crystal	method	unit-cell parameter a [Å]	calculated density [g cm⁻³]	average distance from each atom to its closest neighbor [Å]	measured
rocksalt SnAs	PBEsol	5.716	6.888	2.858	a = 5.722 Å (powder XRD)